DFT results

compound, space group, system, method, remark, computed band gap [eV], experimental value
ZrSSe, P3m1, -, LDA, -, 0.4, "ZrSSe (alloy, P-3m1): band gap = 1.32 eV (optical absorption)"
Ge₂Sb₂SeTe₄, Cm, -, HSE03, -, 0.3, "Ge2Sb2SeTe4 (alloy, R-3m): band gap = 0.59 eV (film, FTIR reflectance and ellipsometry)"
ordered Al₀.₁₂₅In₀.₁₂₅Ga₀.₇₅As, Pm, -, PBE+D3, doubtful: the gap is so narrow that the bands may be crossed or inverted, 0.1, -
(0001)-oriented Mn₃Fe₄ surface, R3̄m, thickness t = 5.6 Å, GGA-PBEsol, doubtful, 0.0, -
ordered In₀.₅Ga₀.₅Se, P6₃mc, -, PBE+D3(BJ), -, 0.4, -
anatase-type SnO2, I41/amd, "(001) surface, 15.6 Å film", HSE06, "doubtful: the step to a band edge, which was taken from another method's bands, may not hold here", 1.2, SnO2 (P42/mnm): band gap = 3.5 eV (n-type electrode)
(001)-oriented ZrS surface, P4/nmm, thickness t = 21.4 Å, PW91, -, 0.0, "bulk ZrS (NaCl type, Fm-3m): band gap = 0 eV (a metal, no gap)"
(112̄0)-oriented delafossite CuInO₂ surface, R3̄m, thickness t = 5.0 Å, HSE06+D3(BJ), -, 1.4, -
(100)-oriented wurtzite-derived MgGeN₂ surface, -, thickness t = 8.3 Å, HSE06@PBE, -, 2.5, "MgGeN2 (Pna21): band gap = 4.28 eV (film, optical transmittance)"
HfSSe, C2/m, "sheet, 3 layers", HSE06@PBE, -, 1.4, -
ordered Mg₀.₅Zn₀.₅Te, P3m1, -, HSE06@PBE, -, 2.1, -
Y₂ScAlO₆, -, "(112̄0)-oriented film, ca. 8 Å thick, outermost oxygen exchanged for selenium", WC, -, 2.5, -
(001)-oriented scheelite-type ThGeO₄ surface, -, thickness t = 11.5 Å, HSE06, -, 5.6, -
Ga7As3PSb3, P1, -, HSEsol, -, 0.8, -
hexagonal antiperovskite Ba3NSb, P63/mmc, -, HSE06, -, 1.5, -
ordered InCl₀.₅Br₀.₅, Amm2, "two-dimensional crystal, thickness of 3 layers", GLLB-SC, -, 2.2, -